DFT results

HSE06@PBE run on PbFCl-type SrFBr, (100) facet, 10.5 Å thick layer finished: VBM depth below vacuum = 6.6 eV
PBE+D3(BJ) run on TiSn2S6 (space group C2/m), sheet, 1 layer finished: mean NN distance = 2.503 angstrom, vertical distance between the top and bottom atoms = 2.981 angstrom, lattice parameter a = 3.568 angstrom, unit-cell edge length b = 18.75 angstrom
PBEsol run on rhombohedral Cd2In2AlGaO8 (space group R3m, no. 160) (remark: doubtful) finished: direction-averaged hole mass m_h (harmonic mean) = 1.527 m_e
SevenNet-0 (machine-learned potential) run on orthorhombic Ba2HfZrS3O3 (space group Cmmm, no. 65) finished: cell volume per atom = 20 A^3/atom
LDA run on trigonal CoNi2 (space group P-3m1, no. 164), (0001) facet, 12.0 Å thick layer finished: net magnetic moment μ = 1.0 μB/atom
PBE run on corundum-type In2O3 (remark: doubtful) finished: average electronic part of the relative permittivity = 5.309, zero-frequency electronic refractive index (directional average) = 2.304 [experiment: In2O3 (Ia-3): electronic permittivity = 4.5, refractive index = 2.093 (at 589.3 nm, minimum-deviation prism)]
WC run on Ge5SSe2Te2 (space group R3m), (11-20) surface, 4.0 Å film (remark: doubtful) finished: calculated direct band gap = 0.915 eV
PBE run on Zn5S3SeTe (space group Cm), neutral Te-on-S antisite (site 2 of 3), 30-atom cell, from the pure elements finished: formation energy = 0.8 eV
PET-OMat-S (machine-learned potential) run on orthorhombic TiPdSi2 (space group Pmc21, no. 26), (010) facet, 9.5 Å thick layer finished: surface energy σ = 1.3 J m⁻²
PBE+D3(BJ) run on monoclinic SnPtS2Se2 (space group C2/m, no. 12), 2D sheet, layer count 1 finished: CBM depth below vacuum = 4.7 eV
PET-MAD-S 1.6+D3(BJ) (machine-learned potential) run on rhombohedral HgZnSeTe (space group R3m, no. 160) finished: B_0 = 48 GPa
PBE run on Ni2PAsS2 (space group P21) (remark: without LO-TO splitting) finished: highest optical phonon frequency at Γ = 386 cm-1
rev-vdW-DF2 run on trigonal MoSeTe (space group P3m1, no. 156), 2D sheet, layer count 1 (remark: doubtful) finished: CBM depth below vacuum = 4.4 eV
PBE+D3(BJ) run on rhombohedral Ti2N2ClBr (space group R3m, no. 160), neutral N-on-Cl antisite, calculated in a cell of 24 atoms finished: average outward relaxation of the first-neighbor shell around the defect = 0.038 angstrom, maximum host-atom displacement = 0.261 angstrom
PBEsol run on half-Heusler NiMnSb, (110) facet, 6.3 Å thick layer finished: maximum site-projected spin moment = 4.087 Bohr magnetons
PBE+D3(BJ) run on TiSn2Se6 (space group C2/m) finished: mean layer spacing = 5.790 angstrom
PBE+D3(BJ) run on tetragonal GaAlAs2 (space group P-4m2, no. 115), Si substituting for Al, +2% biaxial strain in the (001) plane, 1/8 doping finished: calculated largest E_g near the Fermi energy = 0.575 eV, calculated occupied-unoccupied gap = 0.000 eV
PBE+D3(BJ) run on rhombohedral Hf2N2ClBr (space group R3m, no. 160), 2D sheet, number of layers: 2 finished: mean NN distance = 2.344 angstrom, vertical distance between the top and bottom atoms = 15.86 angstrom, mean layer spacing = 9.479 angstrom
PBE run on TaGe2 (space group P6222), (0001) surface, 6.7 Å film finished: work function = 4.2 eV
PBEsol run on monoclinic Ga3AlP2As2 (space group Cm, no. 8), (010) facet, 5.9 Å thick layer finished: calculated band gap E_g = 0.2 eV
SCAN run on cubic Cr3Si (space group Fm-3m, no. 225), Mo substituting for Cr (next to 4 Cr and 4 Si), on 1 of 24 sublattice sites (remark: doubtful) finished: DOS near E_F (about ±0.4 eV) = 0.457 states/eV per atom, spin polarisation of the electronic states near the Fermi level = -87.24 %, net spin magnetisation per cell = 16.01 Bohr magnetons, maximum site-projected spin moment = 1.949 Bohr magnetons
WC run on P, Sb substituting for P in a sheet, 1 in 32 (remark: doubtful) finished: VBM depth below vacuum = 6.0 eV
LDA run on orthorhombic BN (space group Fmm2, no. 42), 2D sheet, number of layers: 4 finished: cleavage energy = 0.1 J m⁻²
PBEsol run on CuAu-type NaBi, (110) facet, 9.6 Å thick layer finished: work function = 3.1 eV